Computed values

Sc2O3 (Ia-3), temperature: 300 / Boltzmann equation in PET-MAD, on a structure that the potential relaxed and DFT didn't / share of the lattice thermal conductivity that is tunnelling between modes at 300 K by the Boltzmann equation in a learned potential 9.44 % / share of the heat-carrying phonons' scattering that is by four-phonon collisions at 300 K by the Boltzmann equation in a learned potential 2.4 % / free path beyond which half of the heat is carried at 300 K by the Boltzmann equation in a learned potential 72.5 nm / lattice thermal conductivity along a at 300 K by the Boltzmann equation in a learned potential 12.63 W/(m K) / lattice thermal conductivity along b at 300 K by the Boltzmann equation in a learned potential 12.63 W/(m K) / lattice thermal conductivity along c at 300 K by the Boltzmann equation in a learned potential 12.63 W/(m K) [measured: thermal conductivity 16.5 W/(m K) (single crystal), thermal conductivity 18 W/(m K) (single crystal, undoped)]
Cr2Si4O11 (P-1), temperature: 300 / Boltzmann equation in PET-OMat, on a structure that the potential relaxed and DFT didn't / share of the lattice thermal conductivity that is tunnelling between modes at 300 K by the Boltzmann equation in a learned potential 21.00 % / share of the heat-carrying phonons' scattering that is by four-phonon collisions at 300 K by the Boltzmann equation in a learned potential 12.0 % / free path beyond which half of the heat is carried at 300 K by the Boltzmann equation in a learned potential 13.6 nm / lattice thermal conductivity along a at 300 K by the Boltzmann equation in a learned potential 3.11 W/(m K) / lattice thermal conductivity along b at 300 K by the Boltzmann equation in a learned potential 2.57 W/(m K) / lattice thermal conductivity along c at 300 K by the Boltzmann equation in a learned potential 2.37 W/(m K)
orthorhombic magnesium silicon nitride (MgSiN<sub>2</sub>) (Pna2<sub>1</sub>, #33), temperature: 300 / Boltzmann equation in PET-MAD, on a structure that the potential relaxed and DFT didn't / share of the lattice thermal conductivity that is tunnelling between modes at 300 K by the Boltzmann equation in a learned potential 0.69 % / share of the heat-carrying phonons' scattering that is by four-phonon collisions at 300 K by the Boltzmann equation in a learned potential 2.0 % / free path beyond which half of the heat is carried at 300 K by the Boltzmann equation in a learned potential 181.8 nm / lattice thermal conductivity along a at 300 K by the Boltzmann equation in a learned potential 46.35 W/(m K) / lattice thermal conductivity along b at 300 K by the Boltzmann equation in a learned potential 49.80 W/(m K) / lattice thermal conductivity along c at 300 K by the Boltzmann equation in a learned potential 49.33 W/(m K)
monoclinic HfNF (P2<sub>1</sub>/c, #14), temperature: 300 / Boltzmann equation in PET-OMAD, on a structure that the potential relaxed and DFT didn't / share of the lattice thermal conductivity that is tunnelling between modes at 300 K by the Boltzmann equation in a learned potential 6.42 % / share of the heat-carrying phonons' scattering that is by four-phonon collisions at 300 K by the Boltzmann equation in a learned potential 7.6 % / free path beyond which half of the heat is carried at 300 K by the Boltzmann equation in a learned potential 8.3 nm / lattice thermal conductivity along a at 300 K by the Boltzmann equation in a learned potential 3.65 W/(m K) / lattice thermal conductivity along b at 300 K by the Boltzmann equation in a learned potential 6.57 W/(m K) / lattice thermal conductivity along c at 300 K by the Boltzmann equation in a learned potential 8.01 W/(m K)
tetragonal Ag<sub>2</sub>ZnSiS<sub>4</sub> (I-4, #82), temperature: 300 / Boltzmann equation in PET-MAD, on a structure that the potential relaxed and DFT didn't / share of the lattice thermal conductivity that is tunnelling between modes at 300 K by the Boltzmann equation in a learned potential 24.39 % / share of the heat-carrying phonons' scattering that is by four-phonon collisions at 300 K by the Boltzmann equation in a learned potential 32.2 % / free path beyond which half of the heat is carried at 300 K by the Boltzmann equation in a learned potential 3.9 nm / lattice thermal conductivity along a at 300 K by the Boltzmann equation in a learned potential 0.62 W/(m K) / lattice thermal conductivity along b at 300 K by the Boltzmann equation in a learned potential 0.62 W/(m K) / lattice thermal conductivity along c at 300 K by the Boltzmann equation in a learned potential 0.52 W/(m K)
tetragonal Ga<sub>2</sub>SnTe (I-42d, #122), temperature: 300 / Boltzmann equation in PET-MAD, on a structure that the potential relaxed and DFT didn't / share of the lattice thermal conductivity that is tunnelling between modes at 300 K by the Boltzmann equation in a learned potential 1.00 % / share of the heat-carrying phonons' scattering that is by four-phonon collisions at 300 K by the Boltzmann equation in a learned potential 10.0 % / free path beyond which half of the heat is carried at 300 K by the Boltzmann equation in a learned potential 117.4 nm / lattice thermal conductivity along a at 300 K by the Boltzmann equation in a learned potential 8.62 W/(m K) / lattice thermal conductivity along b at 300 K by the Boltzmann equation in a learned potential 8.62 W/(m K) / lattice thermal conductivity along c at 300 K by the Boltzmann equation in a learned potential 8.37 W/(m K)
cobalt triantimonide skutterudite, temperature: 300 / Boltzmann equation in PET-MAD, on a structure that the potential relaxed and DFT didn't / share of the lattice thermal conductivity that is tunnelling between modes at 300 K by the Boltzmann equation in a learned potential 1.28 % / share of the heat-carrying phonons' scattering that is by four-phonon collisions at 300 K by the Boltzmann equation in a learned potential 4.8 % / free path beyond which half of the heat is carried at 300 K by the Boltzmann equation in a learned potential 159.2 nm / lattice thermal conductivity along a at 300 K by the Boltzmann equation in a learned potential 11.39 W/(m K) / lattice thermal conductivity along b at 300 K by the Boltzmann equation in a learned potential 11.39 W/(m K) / lattice thermal conductivity along c at 300 K by the Boltzmann equation in a learned potential 11.39 W/(m K) [measured: thermal conductivity 10 W/(m K) (300 K), thermal conductivity 5 W/(m K) (skutterudite, 300 K)]
cubic cadmium(II) telluride (CdTe) (F-43m, #216), temperature: 300 / Boltzmann equation in PET-MAD, on a structure that the potential relaxed and DFT didn't / share of the lattice thermal conductivity that is tunnelling between modes at 300 K by the Boltzmann equation in a learned potential 2.00 % / share of the heat-carrying phonons' scattering that is by four-phonon collisions at 300 K by the Boltzmann equation in a learned potential 37.0 % / free path beyond which half of the heat is carried at 300 K by the Boltzmann equation in a learned potential 174.1 nm / lattice thermal conductivity along a at 300 K by the Boltzmann equation in a learned potential 5.61 W/(m K) / lattice thermal conductivity along b at 300 K by the Boltzmann equation in a learned potential 5.61 W/(m K) / lattice thermal conductivity along c at 300 K by the Boltzmann equation in a learned potential 5.61 W/(m K) [measured: thermal conductivity 0.06 W/(cm K) (zincblende), thermal conductivity 7.5 W/(m K) (300 K)]
cubic Cd<sub>6</sub>PtO<sub>8</sub> (Fm-3m, #225), temperature: 300 / Boltzmann equation in PET-MAD, on a structure that the potential relaxed and DFT didn't / share of the lattice thermal conductivity that is tunnelling between modes at 300 K by the Boltzmann equation in a learned potential 6.82 % / share of the heat-carrying phonons' scattering that is by four-phonon collisions at 300 K by the Boltzmann equation in a learned potential 7.2 % / free path beyond which half of the heat is carried at 300 K by the Boltzmann equation in a learned potential 60.3 nm / lattice thermal conductivity along a at 300 K by the Boltzmann equation in a learned potential 5.73 W/(m K) / lattice thermal conductivity along b at 300 K by the Boltzmann equation in a learned potential 5.73 W/(m K) / lattice thermal conductivity along c at 300 K by the Boltzmann equation in a learned potential 5.73 W/(m K)
cubic copper tantalum selenide (Cu<sub>3</sub>TaSe<sub>4</sub>) (P-43m, #215), temperature: 300 / Boltzmann equation in PET-MAD, on a structure that the potential relaxed and DFT didn't / share of the lattice thermal conductivity that is tunnelling between modes at 300 K by the Boltzmann equation in a learned potential 1.59 % / share of the heat-carrying phonons' scattering that is by four-phonon collisions at 300 K by the Boltzmann equation in a learned potential 16.0 % / free path beyond which half of the heat is carried at 300 K by the Boltzmann equation in a learned potential 189.4 nm / lattice thermal conductivity along a at 300 K by the Boltzmann equation in a learned potential 5.84 W/(m K) / lattice thermal conductivity along b at 300 K by the Boltzmann equation in a learned potential 5.84 W/(m K) / lattice thermal conductivity along c at 300 K by the Boltzmann equation in a learned potential 5.84 W/(m K)
monoclinic Ag<sub>2</sub>Ga<sub>2</sub>SeS<sub>3</sub> (C2, #5), temperature: 300 / Boltzmann equation in PET-MAD, on a structure that the potential relaxed and DFT didn't / share of the lattice thermal conductivity that is tunnelling between modes at 300 K by the Boltzmann equation in a learned potential 19.55 % / share of the heat-carrying phonons' scattering that is by four-phonon collisions at 300 K by the Boltzmann equation in a learned potential 25.6 % / free path beyond which half of the heat is carried at 300 K by the Boltzmann equation in a learned potential 4.8 nm / lattice thermal conductivity along a at 300 K by the Boltzmann equation in a learned potential 0.69 W/(m K) / lattice thermal conductivity along b at 300 K by the Boltzmann equation in a learned potential 0.58 W/(m K) / lattice thermal conductivity along c at 300 K by the Boltzmann equation in a learned potential 0.67 W/(m K)
cubic dicalcium iron hexahydride (Ca<sub>2</sub>FeH<sub>6</sub>) (Fm-3m, #225), temperature: 300 / Boltzmann equation in PET-MAD, on a structure that the potential relaxed and DFT didn't / share of the lattice thermal conductivity that is tunnelling between modes at 300 K by the Boltzmann equation in a learned potential 1.05 % / share of the heat-carrying phonons' scattering that is by four-phonon collisions at 300 K by the Boltzmann equation in a learned potential 13.8 % / free path beyond which half of the heat is carried at 300 K by the Boltzmann equation in a learned potential 62.7 nm / lattice thermal conductivity along a at 300 K by the Boltzmann equation in a learned potential 28.60 W/(m K) / lattice thermal conductivity along b at 300 K by the Boltzmann equation in a learned potential 28.60 W/(m K) / lattice thermal conductivity along c at 300 K by the Boltzmann equation in a learned potential 28.60 W/(m K)
monoclinic MgZn<sub>2</sub>(AsO<sub>4</sub>)<sub>2</sub> (P2<sub>1</sub>/c, #14), temperature: 300 / Boltzmann equation in PET-MAD, on a structure that the potential relaxed and DFT didn't / share of the lattice thermal conductivity that is tunnelling between modes at 300 K by the Boltzmann equation in a learned potential 21.29 % / share of the heat-carrying phonons' scattering that is by four-phonon collisions at 300 K by the Boltzmann equation in a learned potential 12.7 % / free path beyond which half of the heat is carried at 300 K by the Boltzmann equation in a learned potential 7.8 nm / lattice thermal conductivity along a at 300 K by the Boltzmann equation in a learned potential 2.26 W/(m K) / lattice thermal conductivity along b at 300 K by the Boltzmann equation in a learned potential 1.66 W/(m K) / lattice thermal conductivity along c at 300 K by the Boltzmann equation in a learned potential 1.75 W/(m K)
monoclinic La<sub>3</sub>BiO<sub>6</sub> (P2<sub>1</sub>/c, #14), temperature: 300 / Boltzmann equation in PET-MAD, on a structure that the potential relaxed and DFT didn't / share of the lattice thermal conductivity that is tunnelling between modes at 300 K by the Boltzmann equation in a learned potential 49.24 % / share of the heat-carrying phonons' scattering that is by four-phonon collisions at 300 K by the Boltzmann equation in a learned potential 6.4 % / free path beyond which half of the heat is carried at 300 K by the Boltzmann equation in a learned potential 1.6 nm / lattice thermal conductivity along a at 300 K by the Boltzmann equation in a learned potential 0.79 W/(m K) / lattice thermal conductivity along b at 300 K by the Boltzmann equation in a learned potential 0.93 W/(m K) / lattice thermal conductivity along c at 300 K by the Boltzmann equation in a learned potential 1.01 W/(m K)
trigonal GaSiO<sub>3</sub> (P-31m, #162), temperature: 300, grain: 20 / Boltzmann equation in PET-MAD, on a structure that the potential relaxed and DFT didn't / share of the lattice thermal conductivity that is tunnelling between modes at 300 K by the Boltzmann equation in a learned potential 1.52 % / share of the heat-carrying phonons' scattering that is by four-phonon collisions at 300 K by the Boltzmann equation in a learned potential 3.3 % / free path beyond which half of the heat is carried at 300 K by the Boltzmann equation in a learned potential 207.2 nm / lattice thermal conductivity along a at 300 K by the Boltzmann equation in a learned potential 41.14 W/(m K) / lattice thermal conductivity along b at 300 K by the Boltzmann equation in a learned potential 41.14 W/(m K) / lattice thermal conductivity along c at 300 K by the Boltzmann equation in a learned potential 23.58 W/(m K)
orthorhombic Li<sub>2</sub>CdSnSe<sub>4</sub> (Pmn2<sub>1</sub>, #31), temperature: 300 / Boltzmann equation in PET-MAD, on a structure that the potential relaxed and DFT didn't / share of the lattice thermal conductivity that is tunnelling between modes at 300 K by the Boltzmann equation in a learned potential 2.00 % / share of the heat-carrying phonons' scattering that is by four-phonon collisions at 300 K by the Boltzmann equation in a learned potential 14.0 % / free path beyond which half of the heat is carried at 300 K by the Boltzmann equation in a learned potential 77.4 nm / lattice thermal conductivity along a at 300 K by the Boltzmann equation in a learned potential 4.48 W/(m K) / lattice thermal conductivity along b at 300 K by the Boltzmann equation in a learned potential 2.90 W/(m K) / lattice thermal conductivity along c at 300 K by the Boltzmann equation in a learned potential 3.75 W/(m K)
ZnTiF6 (R-3), temperature: 300 / Boltzmann equation in PET-OMat, on a structure that the potential relaxed and DFT didn't / share of the lattice thermal conductivity that is tunnelling between modes at 300 K by the Boltzmann equation in a learned potential 21.24 % / share of the heat-carrying phonons' scattering that is by four-phonon collisions at 300 K by the Boltzmann equation in a learned potential 23.7 % / free path beyond which half of the heat is carried at 300 K by the Boltzmann equation in a learned potential 2.7 nm / lattice thermal conductivity along a at 300 K by the Boltzmann equation in a learned potential 1.93 W/(m K) / lattice thermal conductivity along b at 300 K by the Boltzmann equation in a learned potential 1.93 W/(m K) / lattice thermal conductivity along c at 300 K by the Boltzmann equation in a learned potential 2.40 W/(m K)
trigonal CaMg<sub>2</sub>F<sub>6</sub> (P-31m, #162), temperature: 300 / Boltzmann equation in PET-MAD, on a structure that the potential relaxed and DFT didn't / share of the lattice thermal conductivity that is tunnelling between modes at 300 K by the Boltzmann equation in a learned potential 5.90 % / share of the heat-carrying phonons' scattering that is by four-phonon collisions at 300 K by the Boltzmann equation in a learned potential 6.5 % / free path beyond which half of the heat is carried at 300 K by the Boltzmann equation in a learned potential 17.7 nm / lattice thermal conductivity along a at 300 K by the Boltzmann equation in a learned potential 9.25 W/(m K) / lattice thermal conductivity along b at 300 K by the Boltzmann equation in a learned potential 9.25 W/(m K) / lattice thermal conductivity along c at 300 K by the Boltzmann equation in a learned potential 6.38 W/(m K)
orthorhombic LiGaGeO<sub>4</sub> (Imma, #74), temperature: 300 / Boltzmann equation in PET-OMat, on a structure that the potential relaxed and DFT didn't / share of the lattice thermal conductivity that is tunnelling between modes at 300 K by the Boltzmann equation in a learned potential 4.00 % / share of the heat-carrying phonons' scattering that is by four-phonon collisions at 300 K by the Boltzmann equation in a learned potential 3.0 % / free path beyond which half of the heat is carried at 300 K by the Boltzmann equation in a learned potential 63.2 nm / lattice thermal conductivity along a at 300 K by the Boltzmann equation in a learned potential 13.11 W/(m K) / lattice thermal conductivity along b at 300 K by the Boltzmann equation in a learned potential 11.75 W/(m K) / lattice thermal conductivity along c at 300 K by the Boltzmann equation in a learned potential 12.86 W/(m K)
monoclinic ZrSi<sub>2</sub>O<sub>6</sub> (C2/c, #15), temperature: 300 / Boltzmann equation in PET-MAD, on a structure that the potential relaxed and DFT didn't / share of the lattice thermal conductivity that is tunnelling between modes at 300 K by the Boltzmann equation in a learned potential 4.09 % / share of the heat-carrying phonons' scattering that is by four-phonon collisions at 300 K by the Boltzmann equation in a learned potential 12.6 % / free path beyond which half of the heat is carried at 300 K by the Boltzmann equation in a learned potential 32.0 nm / lattice thermal conductivity along a at 300 K by the Boltzmann equation in a learned potential 6.17 W/(m K) / lattice thermal conductivity along b at 300 K by the Boltzmann equation in a learned potential 6.81 W/(m K) / lattice thermal conductivity along c at 300 K by the Boltzmann equation in a learned potential 11.11 W/(m K)
tetragonal cadmium gallium sulfide (CdGa<sub>2</sub>S<sub>4</sub>) (I-4, #82), temperature: 300 / Boltzmann equation in PET-MAD, on a structure that the potential relaxed and DFT didn't / share of the lattice thermal conductivity that is tunnelling between modes at 300 K by the Boltzmann equation in a learned potential 1.00 % / share of the heat-carrying phonons' scattering that is by four-phonon collisions at 300 K by the Boltzmann equation in a learned potential 10.0 % / free path beyond which half of the heat is carried at 300 K by the Boltzmann equation in a learned potential 129.7 nm / lattice thermal conductivity along a at 300 K by the Boltzmann equation in a learned potential 7.26 W/(m K) / lattice thermal conductivity along b at 300 K by the Boltzmann equation in a learned potential 7.26 W/(m K) / lattice thermal conductivity along c at 300 K by the Boltzmann equation in a learned potential 7.44 W/(m K)
hexagonal magnesium monosulfide (MgS) (P6<sub>3</sub>mc, #186), temperature: 300 / Boltzmann equation in PET-MAD, on a structure that the potential relaxed and DFT didn't / share of the lattice thermal conductivity that is tunnelling between modes at 300 K by the Boltzmann equation in a learned potential 0.22 % / share of the heat-carrying phonons' scattering that is by four-phonon collisions at 300 K by the Boltzmann equation in a learned potential 13.6 % / free path beyond which half of the heat is carried at 300 K by the Boltzmann equation in a learned potential 69.3 nm / lattice thermal conductivity along a at 300 K by the Boltzmann equation in a learned potential 40.97 W/(m K) / lattice thermal conductivity along b at 300 K by the Boltzmann equation in a learned potential 40.97 W/(m K) / lattice thermal conductivity along c at 300 K by the Boltzmann equation in a learned potential 43.28 W/(m K)
cubic La<sub>3</sub>YO<sub>6</sub> (Ia-3, #206), temperature: 300 / Boltzmann equation in PET-MAD, on a structure that the potential relaxed and DFT didn't / share of the lattice thermal conductivity that is tunnelling between modes at 300 K by the Boltzmann equation in a learned potential 10.55 % / share of the heat-carrying phonons' scattering that is by four-phonon collisions at 300 K by the Boltzmann equation in a learned potential 2.3 % / free path beyond which half of the heat is carried at 300 K by the Boltzmann equation in a learned potential 84.1 nm / lattice thermal conductivity along a at 300 K by the Boltzmann equation in a learned potential 5.68 W/(m K) / lattice thermal conductivity along b at 300 K by the Boltzmann equation in a learned potential 5.68 W/(m K) / lattice thermal conductivity along c at 300 K by the Boltzmann equation in a learned potential 5.68 W/(m K)
zircon-type LuVO4 (I41/amd), temperature: 300 / Boltzmann equation in PET-MAD, on a structure that the potential relaxed and DFT didn't / share of the lattice thermal conductivity that is tunnelling between modes at 300 K by the Boltzmann equation in a learned potential 5.55 % / share of the heat-carrying phonons' scattering that is by four-phonon collisions at 300 K by the Boltzmann equation in a learned potential 7.8 % / free path beyond which half of the heat is carried at 300 K by the Boltzmann equation in a learned potential 25.0 nm / lattice thermal conductivity along a at 300 K by the Boltzmann equation in a learned potential 5.62 W/(m K) / lattice thermal conductivity along b at 300 K by the Boltzmann equation in a learned potential 5.62 W/(m K) / lattice thermal conductivity along c at 300 K by the Boltzmann equation in a learned potential 8.50 W/(m K) [measured: thermal conductivity 7.5 W/(m K) (single crystal, along a, undoped, approximate literature average), thermal conductivity 9.77 W/(m K) (zircon type, along c)]